Computed values

1. AlGaInO₆Sc [#146], -2.25% (0001) biaxial strain, out-of-plane dimension fixed: PBEsol strain energy E_s 18.54 meV per atom
2. CdS₄Sc₂ [#82]: PET-MAD-S 1.6 (machine-learned potential) Voigt–Reuss–Hill shear modulus 10.02 GPa, Young's modulus (Voigt–Reuss–Hill average) 26.75 GPa, elastic tensor component C11 32.94 GPa, elastic tensor component C12 23.36 GPa, elastic tensor component C13 23.79 GPa, elastic tensor component C33 35.51 GPa
3. octalithium plumbate (Li₈PbO₆) [#148]: PBEsol average volume per atom 9.2 Å³ per atom [lab value: volume = 9.24 Å³/atom (diffraction)]
4. Zr2Nb3N5 [R-3m], at 3 GPa: r²SCAN cell parameter a 3.166 Å, unit-cell parameter c 38.44 Å, D_calc 7.930 g/cc, mean nearest-neighbor separation 2.223 Å, shortest bond length from N to its first coordination sphere 2.200 Å, maximum first-shell bond length around nitrogen 2.269 Å
5. GaNi2Al [Fm-3m]: r²SCAN compression modulus 178 GPa
6. CCrNNb [#156]: MACE-MPA-0 (machine-learned potential) average volume per atom 9.8 Å³ per atom
7. MgNbO₆Ta [#113], -2.4% biaxial strain parallel to (001): PET-OMat-S (machine-learned potential) average volume per atom 11.5 Å³ per atom
8. TiPtS2Se2, sheet: PBE theoretical electronic band gap 0.22 eV